formula	symmetry	system	method	remark	result	lab value
HfTiO4	P-421m	+2.4% biaxial strain in the (001) plane	PBEsol	-	ε⊥ (normal to the (001) plane) -1.318 %	-
Au3Cd	Pm-3m	-	AM05	-	DOS within ~0.2 eV of EF 0.309 states/eV per atom	-
tetragonal NaK2Cl3	#139	-2% biaxial strain parallel to (001)	PBE+D3(BJ)	-	hole effective mass (harmonic mean over directions) 1.775 m0; elastic strain energy 4.607 meV atom⁻¹; ⟨σ∥⟩ (tension positive) -1.232 GPa	-
orthorhombic zirconium diphosphide	#62	[010] axis strained uniaxially by -1%	PBEsol	-	lattice parameter along the a axis 6.435 angstrom; lattice constant b 3.446 angstrom; lattice parameter c 8.748 angstrom; density 5.245 g/cm³; ⟨dNN⟩ 2.577 angstrom; shortest P–neighbor distance in the first coordination shell 2.357 angstrom	ZrP2 (Pnma): a = 6.505, b = 3.517, c = 8.757 Å (diffraction, on the paper's own axes); unstrained ZrP2 (Pnma): density = 5.098 g/cm³ (X-ray)
tetragonal Ag4LaLiGe4	#99	-	MACE-MPA-0 (machine-learned potential)	without LO-TO splitting	highest phonon wavenumber at q = 0 (without LO–TO splitting) 201 cm^-1	-
tetragonal Ni3PdCo3Fe	#115	-	r2SCAN+rVV10	doubtful: it includes the strain energy of another functional's geometry	formation energy from the elements 0.00 eV per atom	-
tetragonal GaIn3Pt2	#115	pressure: 1.5 GPa	PBEsol	-	computed VBM–CBM gap 0.00 eV	-
RhCu3	Cmme	at 4 GPa	PBEsol	-	mean atomic volume 12.1 Å³/atom	-
Ga6TeSe2S3	-	sheet, -0.8% uniaxial strain along the shortest lattice vector	r²SCAN	-	electron effective mass 0.20 m0	-
GeSi2	Cm	-0.8% uniaxial strain along [010]	PET-OMat-S (machine-learned potential)	-	mean atomic volume 23.0 Å³/atom	-
monoclinic Sn2Ge3Si3	#8	[100] axis strained uniaxially by -2%	PBEsol	-	mean atomic volume 23.9 Å³/atom	-
trigonal Co3MgO4	#156	-	MACE-MPA-0 (machine-learned potential)	not the ground state	Hill shear modulus 47.45 GPa; Young's modulus (Voigt–Reuss–Hill average) 127.9 GPa; elastic stiffness constant C11 216.8 GPa; elastic stiffness constant C12 122.2 GPa; elastic stiffness constant C13 102.1 GPa; elastic stiffness constant C33 185.3 GPa	-
tetragonal magnesium monoxide	#136	with the lattice vectors of ZnO	PET-OMat-S (machine-learned potential)	-	Hill shear modulus 43.36 GPa; Young's modulus (Voigt–Reuss–Hill average) 113.9 GPa; elastic stiffness constant C11 128.2 GPa; elastic stiffness constant C12 83.54 GPa; elastic stiffness constant C13 76.56 GPa; elastic stiffness constant C33 197.0 GPa	MgO (periclase, Fm-3m): shear modulus = 131 GPa (298 K, VRH aggregate from single-crystal moduli); unstrained MgO (Fm-3m): Young's modulus = 294.7 GPa (ceramic, 298 K, density 3.506 g/cm3)
tetragonal Pt2Co3W5	#123	-	MACE-MPA-0 (machine-learned potential)	-	elastic stiffness constant C44 153.2 GPa	-
hexagonal GaFeMg4O7	#194	-	PBE+U	-	formation energy from the elements -2.59 eV per atom	-
orthorhombic AlGaN2	#31	pressure: 4 GPa	HSE06@PBE	-	computed VBM–CBM gap 4.45 eV	-